{"formula": "Ag2Sb2SeS5", "sg": "Cm, monoclinic", "xc": "MACE-MPA-0 (machine-learned potential)", "highest zone-centre vibration of the computed cell [cm⁻¹]": 433.2}
{"formula": "Au2CdGeS3Se", "sg": "Cm, monoclinic", "xc": "r2SCAN meta-GGA", "energy of formation [eV/atom]": -0.29}
{"formula": "VCo3Al2", "sg": "P4/mmm", "case": "on the lattice of VCo3Ga2", "xc": "HSE06 hybrid DFT", "density of states within about 0.2 eV of the Fermi level [states/eV per atom]": 0.382}
{"formula": "Mg3CdF8", "sg": "Immm", "xc": "DFT (PBEsol)", "volume [Å³/atom]": 12.1}
{"formula": "ZrTiW4Mo6", "sg": "C2/m, monoclinic", "xc": "PET-OMat-S (machine-learned potential)", "bulk modulus [GPa]": 231}
{"formula": "Mg2PtSn", "sg": "P4/mmm, tetragonal", "xc": "DFT (PBEsol)", "bulk modulus [GPa]": 71}
{"formula": "GaBN2", "sg": "P-4m2", "xc": "HSE06 hybrid DFT", "calculated band gap [eV]": 4.39}
{"formula": "WRu2Ni", "sg": "P4/mmm, tetragonal", "xc": "r2SCAN meta-GGA", "volume [Å³/atom]": 13.3}
{"formula": "rutile-type RuO2", "xc": "r2SCAN meta-GGA", "remark": "doubtful: the average over energy may be far from the value at the Fermi level itself, and can even change the other way", "density of states within about 0.2 eV of the Fermi level [states/eV per atom]": 0.510}
{"formula": "Ca2V2O7", "sg": "P-1, triclinic", "case": "+2% biaxial strain in the (001) plane", "xc": "HSEsol", "calculated band gap [eV]": 4.43, "lab value": "unstrained Ca2V2O7 (P-1): band gap = 2.67 eV (powder, UV-visible absorption edge)"}
{"formula": "PdSnS2", "sg": "R-3m, rhombohedral", "case": "on the lattice of PdSnSe2", "xc": "r2SCAN meta-GGA", "resistivity times mean free path, ρλ (in the basal plane) [10⁻¹⁶ Ω m²]": 10.26, "resistivity times mean free path, ρλ (along c) [10⁻¹⁶ Ω m²]": 9.763}
{"formula": "ZnHgS2", "sg": "P3m1, trigonal", "xc": "r2SCAN meta-GGA", "remark": "without LO-TO splitting", "top optical phonon [cm-1]": 335}
{"formula": "MgMnNi4Au2N2", "sg": "I4/mmm, tetragonal", "case": "-2% biaxial strain in the (100) plane", "xc": "HSE03", "remark": "not the ground state; doubtful", "energy relative to the unstrained cell [meV/atom]": 8.823, "mean in-plane stress, positive in tension [GPa]": -5.930}
{"formula": "zinc-blende GaSb", "sg": "F-43m, cubic", "case": "+1.5% shear strain between [110] and [001]", "xc": "DFT (PBEsol)", "energy relative to the unstrained cell [meV/atom]": 0.745, "shear stress [GPa]": 0.568}
{"formula": "Mg2Pd3In", "sg": "R-3m", "xc": "HSEsol", "volume [Å³/atom]": 17.8}
{"formula": "InGeSbI6", "sg": "P312, trigonal", "xc": "r2SCAN meta-GGA", "energy of formation [eV/atom]": -0.53}